Computed values

| Compound | Symmetry | Case | Theory | Remark | Ionization energy [eV] | measured |
|---|---|---|---|---|---|---|
| NiF3 | R-3 | (11-20) surface, 9.6 Å film | DFT (r2SCAN) | - | 8.84 | - |
| ZrTeS4 | - | neutral Zr-on-Te antisite defect in a sheet, 36-atom cell | DFT (r2SCAN) | - | 6.41 | - |
| orthorhombic ordered Cd0.8Hg0.2S | Imm2, No. 44 | (100) face, 8.3 Å film | DFT (PBEsol) | - | 5.89 | - |
| monoclinic ordered Ga0.5Al0.5P | P21/m, No. 11 | (001) face, 12.9 Å film | HISS | - | 5.62 | - |
| rhombohedral WS2 | - | free-standing 2D crystal, 1 layer | HSE06+D3(BJ) | - | 6.09 | WS2 (R3m): ionisation energy = 5.74 eV (film, 1 layer) |
| orthorhombic HgS | Pmn21, No. 31 | (100) face, 3.8 Å film | DFT (PBEsol) | - | 5.20 | HgS (phase not stated): ionisation energy = 5.9 eV (photoelectric threshold) |
| MoTe2 | P63mc | sheet, 3 layers | r2SCAN+rVV10 | doubtful | 4.98 | MoTe2 (P63/mmc): ionisation energy = 4.9 eV ((0001) face, photoemission) |
| monoclinic ordered In0.6Ga0.4As0.2Sb0.8 | Cm, No. 8 | (010) face, 4.4 Å film | DFT (r2SCAN) | - | 5.08 | - |
| orthorhombic BaCrO4 | Pnma, No. 62 | (100) face, 9.0 Å film | hybrid DFT (HSE06) | - | 6.69 | - |
| monoclinic Zn2WO4 | C2/c, No. 15 | (001) face, 8.7 Å film | DFT (r2SCAN) | doubtful: the cells may differ in a second way, such as a distortion that only some of them made, so their differences needn't come from the stated change | 5.33 | - |
| rhombohedral RbBrF6 | R-3m, No. 166 | (11-20) face, 3.9 Å film | DFT (LDA) | - | 8.35 | - |
| tetragonal In2GaAsSb2 | I-4m2, No. 119 | (100) face, 8.8 Å film | r2SCAN+D3(BJ) | - | 4.77 | - |
| gamma-TeO2 | - | (100) face, 6.4 Å film | DFT (r2SCAN) | - | 6.68 | - |
| In2GaPSb2 | I-4m2 | (100) surface, 6.6 Å film | hybrid DFT (HSE06) | - | 4.91 | - |
| ordered Mg0.5Hg0.5S | - | (010)-oriented film, about 9 Å thick (on the ordered crystal's own axes), with Zn for the outermost Hg | PBEsol+U | - | 6.08 | - |
| Mg2Zn3S4Se | Imm2 | (010) surface, 7.8 Å film | DFT (r2SCAN) | - | 6.29 | - |
| orthorhombic Rb2CuTaS4 | Fddd, No. 70 | (100) face, 5.5 Å film | HSE12s+SOC | - | 4.64 | - |
| monoclinic Hf2ZrSnS8 | Pm, No. 6 | free-standing 2D crystal, 2 layers | r2SCAN+D3(BJ) | - | 6.83 | - |
| monoclinic InGa2Te3 | C2/m, No. 12 | free-standing 2D crystal, 1 layer | HSE06+D3 | - | 5.44 | - |
| Sr2SeBr2 | R-3m | sheet, 3 layers | HSE12 | - | 7.58 | - |
| tetragonal InGa2As2Sb | I-4m2, No. 119 | (100) face, 8.4 Å film | optPBE-vdW | - | 4.81 | - |
| hexagonal PbSe | P63/mmc, No. 194 | (11-20) face, 8.4 Å film | BLYP | - | 4.27 | - |
| monoclinic ordered WS1.5Se0.5 | P21/m, No. 11 | free-standing 2D crystal, 1 layer | HSEsol | doubtful | 6.17 | - |
| monoclinic GeC | P2/m, No. 10 | free-standing 2D crystal, 1 layer | HISS | - | 5.00 | - |
| monoclinic InGa5Se5S | Cm, No. 8 | free-standing 2D crystal, 2 layers | DFT (LDA) | doubtful | 5.49 | - |
| monoclinic Sn4PtS3Se7 | Cm, No. 8 | free-standing 2D crystal, 1 layer | r2SCAN+rVV10 | doubtful | 6.28 | - |
| ordered Hf0.75Ti0.25S0.75Se1.25 | - | free-standing 2D crystal | vdW-DF-cx | - | 5.84 | - |
| monoclinic ordered AgTe0.5S1.5 | Cc, No. 9 | (010) face, 17.0 Å film | vdW-DF2 | - | 5.51 | - |
| In4S3Se3 | C2 | (100) surface, 14.7 Å film | TM | - | 5.89 | - |
| orthorhombic Tl2HgSe2 | Pbam, No. 55 | (010) face, 5.7 Å film | r2SCAN+rVV10 | - | 5.01 | - |
| monoclinic ordered Sn0.75Ge0.25S0.25Se1.75 | Cm, No. 8 | free-standing 2D crystal, 1 layer | rVV10 | doubtful | 6.02 | - |
| monoclinic ordered Sc0.75Ga0.25N | C2/m, No. 12 | (010) face, 6.2 Å film | HSE12+SOC | - | 4.62 | - |